DFT results

## Ge7S5Se2 in R-3m
PET-OMAD-S (machine-learned potential) results
remark: without LO-TO splitting
highest zone-center phonon frequency: 244 cm-1

## ZrCoNiZn in F-43m, +0.5% uniaxial strain along [111]
PET-OMat-S (machine-learned potential) results
remark: without LO-TO splitting
highest zone-center phonon frequency: 222 cm-1

## Ca2SnO4 in Imma, No. 74
DFT (r2SCAN) results
remark: without LO-TO splitting
highest zone-center phonon frequency: 610 cm-1

## ordered Hf0.5Zr0.5Au4 in P4/m, No. 83
hybrid DFT (HSE06) results
remark: without LO-TO splitting
highest zone-center phonon frequency: 179 cm-1

## ThCdNAs in R-3m, No. 166, uniaxially strained by +0.75% along [11-20]
hybrid DFT (HSE06) results
remark: without LO-TO splitting
highest zone-center phonon frequency: 555 cm-1

## ordered CaAs0.25P2.75 in P1, No. 1, biaxial ε_∥ = +1%, (100) plane
DFT (r2SCAN) results
remark: without LO-TO splitting
highest zone-center phonon frequency: 468 cm-1

## scheelite-type CaMoO4, biaxial ε_∥ = +3%, (110) plane
DFT (r2SCAN) results
remark: without LO-TO splitting
highest zone-center phonon frequency: 890 cm-1
measured: unstrained CaMoO4 (I41/a): highest zone-centre phonon = 879 cm⁻¹ (spontaneous Raman)

## MnAl in Pm-3m, No. 221, biaxial ε_∥ = +2%, (111) plane
hybrid DFT (HSE06) results
remark: without LO-TO splitting
highest zone-center phonon frequency: 287 cm-1

## L12 TiAl3 in Pm-3m, No. 221
optB86b-vdW results
remark: without LO-TO splitting
highest zone-center phonon frequency: 348 cm-1

## CaSn4 in I4/mmm, No. 139
DFT-PBEsol results
remark: without LO-TO splitting
highest zone-center phonon frequency: 132 cm-1

## HgSnS2 in P63mc
rVV10 results
remark: without LO-TO splitting
highest zone-center phonon frequency: 297 cm-1

## Zn2HfO4 in Imma, No. 74
DFT (r2SCAN) results
remark: without LO-TO splitting
highest zone-center phonon frequency: 680 cm-1

## Hf2N in P-3m1, No. 164
hybrid DFT (HSE06) results
remark: without LO-TO splitting
highest zone-center phonon frequency: 513 cm-1

## BeCdZnTe2Se in C2
DFT (r2SCAN) results
remark: without LO-TO splitting
highest zone-center phonon frequency: 460 cm-1

## YFBr2 in P63/mmc, No. 194
DFT (LDA) results
remark: without LO-TO splitting
highest zone-center phonon frequency: 380 cm-1

## RuNiGe2 in Fm-3m, No. 225
PET-OMat-S (machine-learned potential) results
remark: without LO-TO splitting
highest zone-center phonon frequency: 175 cm-1

## Hg4ZnSe2Te3 in R3m, -1% biaxial strain in the (11-20) plane
GAM results
remark: without LO-TO splitting
highest zone-center phonon frequency: 162 cm-1

## ordered Hf2In0.5Ga0.5 in C2/m, No. 12
DFT-PBEsol results
remark: without LO-TO splitting
highest zone-center phonon frequency: 191 cm-1

## ZrNb2ReS8 in P3m1, No. 156
rVV10 results
remark: without LO-TO splitting
highest zone-center phonon frequency: 380 cm-1

## Cr2GaC in R3m, No. 160
hybrid DFT (HSE06) results
remark: without LO-TO splitting
highest zone-center phonon frequency: 734 cm-1

## YMn2Pb2 in I4/mmm
hybrid DFT (HSE06) results
remark: not the ground state; without LO-TO splitting
highest zone-center phonon frequency: 186 cm-1

## Ba2In2O5 in C2/m, No. 12
DFT (r2SCAN) results
remark: without LO-TO splitting
highest zone-center phonon frequency: 586 cm-1

## NaAg3ZrSe4 in P-43m, No. 215, biaxial ε_∥ = -1%, (111) plane
DFT (r2SCAN) results
remark: without LO-TO splitting
highest zone-center phonon frequency: 270 cm-1

## Sc2InN3 in P-3m1, No. 164, at p = 8 GPa
DFT (r2SCAN) results
remark: without LO-TO splitting
highest zone-center phonon frequency: 659 cm-1

## Sc2HfCu in P4/mmm, No. 123, uniaxially strained by -0.5% along [001]
DFT-PBEsol results
remark: without LO-TO splitting
highest zone-center phonon frequency: 198 cm-1

## Ag2Al in Fm-3m, No. 225
DFT-PBEsol results
remark: without LO-TO splitting
highest zone-center phonon frequency: 270 cm-1

## wolframite-type MgWO4, biaxial ε_∥ = -2%, (001) plane
hybrid DFT (HSE06) results
remark: without LO-TO splitting
highest zone-center phonon frequency: 960 cm-1
measured: unstrained MgWO4 (wolframite, P2/c): highest zone-centre phonon = 916.8 cm⁻¹ (single crystal, Raman scattering)

## LaPtSb in P63mc, No. 186
MACE-MPA-0 (machine-learned potential) results
remark: without LO-TO splitting
highest zone-center phonon frequency: 159 cm-1

## TaSe2 in R-3m, No. 166, biaxial ε_∥ = +2%, (0001) plane
rVV10 results
remark: without LO-TO splitting
highest zone-center phonon frequency: 241 cm-1

## Y2OsAgC in P4/mmm, No. 123
HISS results
remark: without LO-TO splitting
highest zone-center phonon frequency: 802 cm-1

## Cs2SeI4 in I4/mmm
optB88-vdW results
remark: without LO-TO splitting
highest zone-center phonon frequency: 137 cm-1

## LaGe2 in I41/amd, on the lattice of LaSi2
hybrid DFT (HSE06) results
remark: without LO-TO splitting
highest zone-center phonon frequency: 305 cm-1